DFT results

Q: What does r2SCAN give for LaNi4B in P-31m?
A: The lattice parameter a is 5.074 angstrom and the cell parameter along the c axis is 6.932 angstrom.

Task: estimate the r2SCAN result for lautite (CuAsS) in Pnma.
Answer: lattice parameter a 11.34 angstrom, unit-cell edge length b 3.771 angstrom and cell parameter along the c axis 5.408 angstrom
Experiment gives it a = 11.356, b = 3.754, c = 5.453 Å (diffraction, on the paper's own axes).